At the PBEsol level, monoclinic InAlS$_{2}$O [C2] shows a V/N of 16.2 Å^3/atom.
At the MEAM (force field) level, orthorhombic MnFe$_{2}$Ni$_{3}$ [Pmmm] shows a V/N of 11.6 Å^3/atom.
At the PET-OMat-S (machine-learned potential) level, PbSi2Ge3 [P3m1] shows a V/N of 25.3 Å^3/atom.
At the PBEsol level, YAl3N4 [C2/m] shows a V/N of 10.0 Å^3/atom.
According to PBE, trigonal MgCdZn$_{2}$S$_{4}$ [P3m1] has a V/N of 22.3 Å^3/atom.
At the PET-OMat-S (machine-learned potential) level, cubic Pd$_{3}$Li [Pm-3m] shows a V/N of 14.6 Å^3/atom.
According to MEAM (force field), tetragonal Mn$_{2}$FeNi [P4/mmm] has a V/N of 11.9 Å^3/atom.
At the r²SCAN level, hexagonal HCdOCl [P6$_{3}$mc] shows a V/N of 15.1 Å^3/atom. When it is measured, the volume is 14.87 Å³/atom (diffraction).
According to PBE, rock-salt HfC [Fm-3m] has a V/N of 12.3 Å^3/atom.
According to MACE-MPA-0 (machine-learned potential), orthorhombic PtSi [Pnma] has a V/N of 15.2 Å^3/atom. Measurements on it find a volume of 14.79 Å³/atom (diffraction).
At the PET-MAD-S 1.6 (machine-learned potential) level, Sn2PbGe3Si4 [Pm] shows a V/N of 25.8 Å^3/atom.
At the PET-MAD-S 1.6 (machine-learned potential) level, PtCu [C2/m] shows a V/N of 13.6 Å^3/atom.